{"compound": "LiInI4O12", "space_group": "P-1", "system": "sheet, 2 layers", "method": "HSE06+D3", "cleavage energy [J/m^2]": 0.5}
{"compound": "Ca5SrSe6", "space_group": "C2/m", "system": "(0 1 0) slab, 18.9 Å thick film", "method": "HSE06 hybrid DFT", "calculated band gap [eV]": 2.6}
{"compound": "Cu2O3", "space_group": "Fdd2", "system": "(0 1 0) slab, 8.9 Å thick film", "method": "HSE06 hybrid DFT", "E_vac − E_VBM [eV]": 7.9}
{"compound": "Mg2SeTe", "space_group": "I-42d", "system": "(110) surface, 13.1 Å film", "method": "HISS", "calculated band gap [eV]": 3.7}
{"compound": "Pt3Co", "space_group": "R-3m", "method": "DFT (PBEsol)", "average DOS within approximately ±0.2 eV of the Fermi level [states/eV per atom]": 1.124, "average Fermi velocity [10⁵ m/s]": 4.138, "spin polarisation near the Fermi level [%]": -20.39, "maximum spin magnetic moment on a single atom [μ_B]": 1.989, "experiment": "Pt3Co (Pm-3m): ordered moment 1.64 μB (for Co, polarized neutron diffraction)"}
{"compound": "Ga3InTeSe3", "space_group": "P3m1", "system": "Sb-for-Se substitution (site 2 of 3), 1/12 substitution", "method": "HSE06+D3(BJ)", "calculated max. energy gap near EF [eV]": 0.716, "calculated occupied-unoccupied gap [eV]": 0.000}
{"compound": "SnHgCa2", "space_group": "Fm-3m", "method": "r2SCAN meta-GGA", "a-axis length [Å]": 7.648}
{"compound": "Bi2CaO6", "space_group": "P42/mnm", "system": "neutral missing Bi atom, 36-site supercell", "method": "HSE06 hybrid DFT", "calculated max. energy gap near EF [eV]": 1.244, "calculated occupied-unoccupied gap [eV]": 1.244, "total magnetic moment per cell [μ_B]": 5, "maximum spin magnetic moment on a single atom [μ_B]": 0.898}
{"compound": "Al8CuAgW2", "space_group": "P312", "system": "neutral missing W atom (next to 9 Al and 3 Cu), 36-site supercell", "method": "r2SCAN meta-GGA", "average DOS within approximately ±0.4 eV of the Fermi level [states/eV per atom]": 0.455}
{"compound": "TaTi2Mo5", "space_group": "P42/mmc", "method": "DFT (PBEsol)", "ΔEf [eV atom⁻¹]": -0.1}
{"compound": "AlCuSc2", "space_group": "P4/mmm", "system": "neutral missing Cu atom, 32-site supercell", "method": "DFT (PBEsol)", "average DOS within approximately ±0.4 eV of the Fermi level [states/eV per atom]": 0.772}
{"compound": "Al6PAs5", "space_group": "C2", "system": "(1 0 0) slab, 6.0 Å thick film", "method": "TASK", "EA [eV]": 4.7}
{"compound": "Ga3CuBa", "space_group": "I4mm", "system": "neutral H in an interstitial position, 25-site supercell, all Δμ = 0 relative to the elemental phases", "method": "r2SCAN+D3(BJ)-ATM", "energy of formation [eV]": -0.2}
{"compound": "MoPAs", "space_group": "Cmc21", "system": "(0 1 0) slab, 5.7 Å thick film", "method": "MACE-MPA-0 (machine-learned potential)", "surface energy [J/m^2]": 0.8}
{"compound": "CdK2Rb2P2", "space_group": "R-3m", "method": "HSE06 hybrid DFT", "a-axis length [Å]": 5.900, "length of lattice vector c [Å]": 26.99, "calculated density [g/cc]": 2.593, "average nearest-neighbour interatomic distance [Å]": 2.942, "shortest nearest-neighbor distance [Å]": 2.403}
{"compound": "Ca8Mg2In", "space_group": "Imm2", "system": "(100) surface, 8.2 Å film", "method": "r2SCAN meta-GGA", "surface energy [J/m^2]": 0.6}
{"compound": "Rh2B", "space_group": "Pnnm", "system": "(0 0 1) slab, 4.7 Å thick film", "method": "HSE06 hybrid DFT", "E_vac − EF [eV]": 5.1}
{"compound": "InGaAs2", "space_group": "R3", "system": "neutral As interstitial, 32-atom cell", "method": "PBEsol+D3(BJ)", "calculated occupied-unoccupied gap [eV]": 0.000}
{"compound": "SnRuLa3", "space_group": "P21/m", "system": "(0 1 0) slab, 7.2 Å thick film", "method": "DFT (PBEsol)", "E_vac − EF [eV]": 2.3}
{"compound": "Ba4OBr6", "space_group": "P63mc", "system": "Cs-for-Ba substitution (10-fold site), 1/16 substitution", "method": "DD-r2SCANH", "calculated occupied-unoccupied gap [eV]": 3.940, "total magnetic moment per cell [μ_B]": 1, "maximum spin magnetic moment on a single atom [μ_B]": 0.940}
{"compound": "ZnTa4C2P", "space_group": "P-6m2", "system": "In-for-Zn substitution, 1/4 substitution", "method": "DFT (PBEsol)", "substitutional energy [eV]": -0.2}
{"compound": "NbTaN", "space_group": "Cm", "method": "r2SCAN meta-GGA", "a-axis length [Å]": 5.299, "unit-cell parameter b [Å]": 9.180, "length of lattice vector c [Å]": 4.957, "lattice angle β of the conventional cell [deg]": 90.01}
{"compound": "monoclinic Lu2O3", "space_group": "C2/m", "system": "P-for-O substitution (site 2 of 5), 1/18 substitution", "method": "r2SCAN meta-GGA", "calculated occupied-unoccupied gap [eV]": 1.146}
{"compound": "AgCo4Ti3", "space_group": "C2/m", "method": "DFT-LDA", "average DOS within approximately ±0.4 eV of the Fermi level [states/eV per atom]": 0.806}